First-principles data

When Ca9CdO10 [Cmmm] (gap: HSE06, wavelength: 589, thickness: 500) is calculated with r2SCAN with independent particles and HSE06's gap, at long wavelengths, the long-wave refractive index by independent particles is 1.87 and the long-wave birefringence by independent particles is 0.002. We ran r²SCAN on LaCsSi₄ [P-3m1] and found that its density is 4.13 g/cm³, its cohesive energy is 4.21 eV/atom and its states at Fermi level is 0.198 per eV per atom. We ran r2SCAN+rVV10 on Ge₄₀Sb₇ [P31m] and found that its shear modulus is 36 GPa and its Young's modulus is 91 GPa. We ran r²SCAN on the (10-11) Pb₃Zr₅O surface [P6₃/mcm] and found that its surface energy is 1.3 J/m². When N on O's site in SiOS3 [P31] is calculated with the study of a defect (r2SCAN+rVV10, against HSE06's band edges), the defect's formation energy in mid-gap, under the growth that favours it is 1.80 eV. We ran rev-vdW-DF2 on gallium(II) sulfide [P-62c] and found that its density is 3.73 g/cm³ and its energy above competing phases is 8 meV/atom. Experimentally, GaS (P63/mmc) has a density of 3.864 g/cm³. When the (10-12) GaCo₃Zr₂ surface [P6₃/mmc] (nonmagnetic calculation) is calculated with PBEsol, the work function is 3.6 eV. We ran r²SCAN on rock-salt hafnium nitride [Fm-3m] and found that its net magnetic moment is 0.0 μB per atom. When GdAg24InAl6F48 [P1] is calculated with r²SCAN, the bulk modulus is 58 GPa. When AuSbTe [Pnma] is calculated with r²SCAN, the formation energy is -0.1 eV per atom. We ran r2SCAN+rVV10 on the (10-14) surface of Er2NiRhAs2 [P-6m2] (no spin) and found that its surface energy is 1.4 J/m². We ran r²SCAN on a neutral K vacancy (VK) in ordered Cs₀.₅K₀.₅Si [P23] (in the potassium-rich limit) and found that its formation energy is 1.2 eV. We ran r²SCAN on the (001) Ga₆ScY₁₆GdO₃₆ surface [Cm] and found that its surface energy is 1.5 J/m². We ran r²SCAN on the (100) Sc₃KO₅ surface [Pnma] and found that its surface energy is 0.8 J/m². We ran G0W0 with the Bethe-Salpeter equation (from r2SCAN) on Lu3RhS6 [Fdd2] and found that its calculated optical gap by G0W0 and the Bethe-Salpeter equation is 1.89 eV, its energy of the lowest direct exciton by G0W0 and the Bethe-Salpeter equation is 1.90 eV and its calculated binding energy of the exciton that the optical gap counts is 0.70 eV. We ran r²SCAN on Cu₄₈TcGe₇ [Pmm2] and found that its bulk modulus is 155 GPa. When Au₃Na₂Si₄O₈ [P6/mmm] is calculated with r²SCAN, the net magnetic moment is 0.0 μB per atom. When P-site Si (SiP) in Al₂PBr₃ [I-42d] is calculated with the study of a defect (r2SCAN, against HSE06's band edges, with one trapped carrier's self-interaction removed), the defect's formation energy in mid-gap, under the growth that favours it is 0.89 eV. When InGeAsO₆ [P312] is calculated with r2SCAN+rVV10, the mean electron effective mass is 0.26 electron masses. When ordered Cd₀.₅Zn₀.₅Se₀.₅S₀.₅ [I2₁2₁2₁] is calculated with HSE06, the calculated least direct gap is 2.20 eV and the calculated band gap with spin-orbit coupling is 2.11 eV. As measured, Cd0.5Zn0.5Se0.5S0.5 (wurtzite, P63mc) has a band gap of 2.45 eV (film, 300 K, optical transmission). We ran r²SCAN on strontium tetraborate [C2] and found that its net magnetic moment is 0.0 μB per atom. When TaSr₂N₃ [Cmcm] is calculated with r²SCAN, the bulk modulus is 115 GPa. We ran r2SCAN+rVV10 on the (11-20) surface of 2H-WSeS [P63mc] and found that its surface energy is 1.6 J/m². We ran HSE06 on SnO(SO4) [P4122] and found that its calculated band gap is 4.0 eV. We ran r²SCAN on Al₁₇Ir₁₉Si₂₅ [Cm] and found that its shear modulus is 68 GPa and its Young's modulus is 181 GPa. We ran r²SCAN on platinum(II) sulfate [C2/c] and found that its volume is 14 Å³ per atom. When Hg₂Rh₄Sc₃H [I4/mmm] is calculated with PBEsol, the density is 10.18 g/cm³, the energy above competing phases is 67 meV/atom and the states at Fermi level is 0.41 per eV per atom. We ran r2SCAN+rVV10 on SnGe₄Si [P4₂/n] and found that its bulk modulus is 66 GPa. When LaNiSi [P213] is calculated with r²SCAN, the formation energy is -0.8 eV per atom. When the (100) surface of YAgSe2 [Pnma] is calculated with r²SCAN, the ionization potential is 6.1 eV. When AgB3O5 [P212121] is calculated with r²SCAN, the electron self-trapping energy is 0.42 eV and the depth of the self-trapped electron's level is 1.46 eV. We ran r2SCAN+rVV10 on the (11-1) InPb₅Cs₆Br₁₈ surface [P2₁] (remark: perhaps lowered by a distortion) and found that its surface energy is 0.3 J/m².